First-principles data

* gallium (space group Cmcm): r2SCAN+D3(BJ)-ATM volume 17.8 Å³ per atom; vs experiment: volume = 18.68 Å³/atom (257 K, diffraction)
* InPS2Se2 (space group P1): DFT-PBEsol formation energy -0.32 eV per atom